{"compound": "ordered PdTe0.75Se1.25", "space_group": "P3m1", "method": "PBEsol", "average volume per atom [Å3/atom]": 20.9}
{"compound": "chalcopyrite CuGaSe2", "system": "-0.5% biaxial strain in the (100) plane", "method": "PET-OMat-S (machine-learned potential)", "remark": "without LO-TO splitting", "ω_max(Γ) [1/cm]": 231, "observed": "unstrained CuGaSe2 (chalcopyrite, I-42d): highest zone-centre phonon = 273 cm⁻¹ (single crystal, E mode, Raman)"}
{"compound": "ordered Cd0.25Zn0.75Se", "space_group": "R3m", "method": "PBEsol", "remark": "doubtful", "κph ∥ c at 300 K [W/m·K]": 5.009}
{"compound": "Cu2 Ni1 O4 Zr1", "space_group": "P2/m", "method": "revPBE0", "average volume per atom [Å3/atom]": 12.7}
{"compound": "Nb4Ir4Ga2BiSb", "space_group": "I-4", "method": "MACE-MPA-0 (machine-learned potential)", "G_VRH [GPa]": 61.66, "VRH-averaged elastic modulus E [GPa]": 163.8, "elastic stiffness c11 [GPa]": 227.8, "elastic stiffness c12 [GPa]": 126.0, "elastic stiffness c13 [GPa]": 123.1, "elastic stiffness c33 [GPa]": 234.2}
{"compound": "BeGeN2", "space_group": "I-42d", "method": "revTPSS", "calculated Eg [eV]": 3.13, "observed": "BeGeN2 (Pmc21): band gap = 4.9 eV (powder, diffuse reflectance)"}
{"compound": "B1 Cd1 Mg2 N3", "space_group": "P63/mmc", "method": "PBEsol", "average volume per atom [Å3/atom]": 13.7}
{"compound": "As6 B7 N1", "space_group": "R3", "method": "PBEsol", "calculated lowest direct bandgap [eV]": 2.311}